Task: estimate the DFT (r2SCAN) result for Bi substituting for Ir (12-fold site) in Ir3Si [I4/mcm] (1 in 24).
Answer: a-axis length 5.323 Å, cell length c 7.936 Å, average of the 12 shortest interatomic distances from the doping site 2.830 Å and change in average atomic volume 2.466 %

Task: estimate the r2SCAN+D3(BJ) result for a Cl-for-Te substitution (next to 1 As and 2 Sb) in SbAsTe₃ [No. 62] (1 of 24 replaced).
Answer: a-axis length 10.26 Å, unit cell dimension b 4.175 Å, cell length c 14.66 Å, average of the 3 shortest interatomic distances from the doping site 2.886 Å and change in average atomic volume -0.239 %

Q: What does hybrid DFT (HSE06) give for BeZnGe₂N₄ [No. 40]?
A: The a-axis length is 6.171 Å, the unit cell dimension b is 6.179 Å, the cell length c is 8.633 Å, the theoretical density is 5.562 g/cm3, the mean nearest-neighbour distance is 1.849 Å and the mean interatomic distance between zinc and its 4 nearest neighbouring atoms is 2.010 Å.

Task: estimate the DFT (r2SCAN) result for Ti₆CN₂ [No. 136].
Answer: a-axis length 4.958 Å, cell length c 9.180 Å, theoretical density 4.816 g/cm3, mean nearest-neighbour distance 2.078 Å and min. internuclear distance 2.076 Å

Q: What does DFT (r2SCAN) give for ScZr4 [C2/m]?
A: The a-axis length is 10.17 Å, the unit cell dimension b is 4.516 Å and the cell length c is 7.199 Å.

Q: What does DFT (r2SCAN) give for Cs₂Hg₃Ge₂S₈ [No. 2]?
A: The a-axis length is 6.635 Å, the unit cell dimension b is 7.934 Å, the cell length c is 9.334 Å, the theoretical density is 4.804 g/cm3, the mean nearest-neighbour distance is 2.440 Å and the min. internuclear distance is 2.210 Å.
In the lab, Cs2Hg3Ge2S8 (P-1) shows a = 6.612 Å (on the paper's own axes).

Q: What does DFT (r2SCAN) give for In7As6Sb [P1]?
A: The a-axis length is 8.727 Å, the unit cell dimension b is 9.761 Å and the cell length c is 11.55 Å.

Q: What does DFT (r2SCAN) give for CaTiSb₂ [No. 166]?
A: The a-axis length is 4.099 Å and the cell length c is 21.72 Å.

Q: What does DFT (r2SCAN) give for a Ga-for-Mg substitution in güggenite (MgCu₂O₃) (1 of 8 replaced)?
A: The a-axis length is 4.036 Å, the unit cell dimension b is 9.376 Å, the cell length c is 3.156 Å, the average of the 6 shortest interatomic distances from the doping site is 2.017 Å and the change in average atomic volume is -0.055 %.

Task: estimate the DFT (r2SCAN) result for BaPdGeSi₂ [No. 107].
Answer: a-axis length 4.457 Å and cell length c 10.40 Å

Q: What does DFT (r2SCAN) give for Mg₂Rh₂Al [No. 127]?
A: The a-axis length is 6.299 Å, the cell length c is 4.126 Å, the theoretical density is 5.709 g/cm3, the mean nearest-neighbour distance is 2.523 Å and the min. internuclear distance is 2.419 Å.

Q: What does DFT (r2SCAN) give for Bi substituting for Au in Ca2AuN [Cmcm] (12.5% Bi)?
A: The a-axis length is 3.547 Å, the unit cell dimension b is 18.36 Å, the cell length c is 4.958 Å, the average of the 13 shortest interatomic distances from the doping site is 3.348 Å and the change in average atomic volume is 2.071 %.

Task: estimate the DFT (r2SCAN) result for Cu5As2O10 [P-1].
Answer: a-axis length 5.151 Å, unit cell dimension b 6.204 Å and cell length c 6.305 Å

Task: estimate the r2SCAN+D3(BJ) result for Lu substituting for Zr in ZrS3 [P21/m] (1 in 8).
Answer: a-axis length 5.157 Å, unit cell dimension b 3.638 Å, cell length c 9.032 Å, average of the 8 shortest interatomic distances from the doping site 2.726 Å and change in average atomic volume 0.952 %

Task: estimate the r2SCAN+D3(BJ) result for a Te-for-S substitution (site 2 of 3) in Mo₅S₃Se₇ [No. 8] (16.7% Te doping).
Answer: a-axis length 16.05 Å, unit cell dimension b 3.280 Å, cell length c 11.50 Å, average of the 3 shortest interatomic distances from the doping site 2.692 Å and change in average atomic volume 2.350 %

Q: What does DFT (r2SCAN) give for Ca₃AuAl₃Ge₂ [No. 157]?
A: The a-axis length is 6.996 Å and the cell length c is 4.380 Å.